Calculated properties

formula & space group & system & method & remark & work function [eV] & experiment \\
\hline
(0 1 0) orthorhombic TiTaNbC3 surface & Imm2, orthorhombic & d_slab = 4.4 Å & DFT-PBE & - & 3.44 & - \\
TiAl2 & Cmmm & (100) surface, 7.8 Å film & r²SCAN+D3(BJ)-ATM & - & 4.25 & - \\
Ba3Al2Si2 & - & (010)-oriented slab, roughly 10 Å in thickness, outermost Ba sites occupied by Sr & DFT-PBE & - & 2.87 & - \\
MoTe2 & P21/m & sheet, 1 layer & PBE+D3(BJ) & - & 4.42 & MoTe2 (1T' (monoclinic), P21/m): work function 4.5 eV (film, UPS) \\
(0001) rhombohedral TiW4 surface & R-3m, rhombohedral & d_slab = 4.6 Å & DFT-PBE & - & 3.83 & - \\
(1 1 0) orthorhombic Al2Cu surface & Pmmm, orthorhombic & d_slab = 4.3 Å & AM05 & - & 4.21 & - \\
trigonal Te & P3121 & (0001) surface, 4.0 Å film & hybrid DFT (HSE06) & - & 4.08 & Te (A8, P3121): work function 4.76 eV (photoelectric) \\
(1 0 0) monoclinic ordered TiSi0.5Ge1.5 surface & C2, monoclinic & d_slab = 8.6 Å & DFT-PBEsol & - & 4.27 & - \\
(1 1 0) cubic Li2IrGa surface & F-43m, cubic & d_slab = 10.5 Å & DFT (r2SCAN) & - & 3.86 & - \\
(1 0 0) orthorhombic VWN2 surface & Imm2, orthorhombic & d_slab = 5.6 Å & DFT-PBEsol & - & 4.51 & - \\
(1 1 0) inverse Heusler Mn2CoAl surface & - & d_slab = 8.0 Å & SCAN & doubtful & 4.60 & - \\
(0 1 0) orthorhombic TiNbO4 surface & Cmmm, orthorhombic & d_slab = 6.8 Å & RPBE & - & 3.89 & - \\
(1 1 0) CuAu-type NiPt surface & - & d_slab = 3.8 Å & DFT-PBEsol & - & 5.55 & - \\
AgCdSb & F-43m & (110) surface, 11.6 Å film & DFT-PBE & - & 4.47 & - \\
(0 0 1) orthorhombic Hf2TiC3 surface & Immm, orthorhombic & d_slab = 19.1 Å & DFT (r2SCAN) & - & 3.33 & - \\
YVSi2 & Pmc21 & (010) surface, 10.7 Å film & DFT (LDA) & - & 3.00 & - \\
monoclinic TiSnSe4 & P2/m, monoclinic & atomically thin sheet, 1 layer thick & DFT (r2SCAN) & - & 5.82 & - \\
(1 1 1) cubic nickel disilicide surface & Fm-3m, cubic & d_slab = 6.2 Å & DFT-PBE & - & 4.48 & NiSi2 (Fm-3m): work function 5.03 eV \\
BaNi2As2 & C2/m & (001) surface, 7.8 Å film & optB88-vdW & - & 4.26 & - \\
TiCrN2 & P4/mmm & (110) surface, 4.2 Å film & DFT-PBEsol & - & 3.36 & - \\
(1 1 0) tetragonal TiCuAl2 surface & P4/mmm, tetragonal & d_slab = 8.1 Å & DFT-PBEsol & - & 4.24 & - \\
Al & - & (110) film, about 10 Å thick, with Co for the outermost Al & DFT-PBE & - & 4.57 & - \\
MoPt2 & - & (001) film, about 12 Å thick, with Ni for the outermost Pt & DFT-PBEsol & - & 5.14 & - \\
HfZrTiN3 & Imm2 & (010) surface, 6.7 Å film & DFT-PBEsol & - & 2.47 & - \\
(0 0 1) bcc indium metal surface & - & d_slab = 5.6 Å & LDA+SOC & - & 4.42 & In (phase not stated): work function 4.12 eV (polycrystal or average over low-index faces) \\
graphite (C) & P63/mmc & sheet, 2 layers & rev-vdW-DF2 & doubtful & 4.45 & C (graphene, P63/mmc): work function 4.6 eV (monolayer) \\
(0 0 1) B20 cobalt monogermanide surface & - & d_slab = 6.9 Å & DFT-PBE & doubtful & 4.46 & - \\
(1 0 0) tetragonal Ga3NAs2 surface & I-4m2, tetragonal & d_slab = 5.7 Å & DFT-PBE & - & 4.59 & - \\
(0 0 1) rock-salt indium monoarsenide surface & Fm-3m, cubic & d_slab = 11.5 Å & PBE+D3(BJ) & - & 4.52 & InAs (F-43m): work function 4.55 eV (300 K, photoelectric emission) \\
(0 1 0) orthorhombic ordered W0.5Mo0.5Si2 surface & Cmmm, orthorhombic & d_slab = 15.7 Å & DFT-PBEsol & - & 4.49 & - \\
YCBr & - & N substituting for C in a sheet, 12.5% N & DFT-PBE & doubtful & 4.53 & - \\
hafnium(IV) sulfide & - & neutral vacancy on the S sublattice (V_S) in a sheet, supercell of 36 atoms & DFT-PBEsol & - & 5.07 & - \\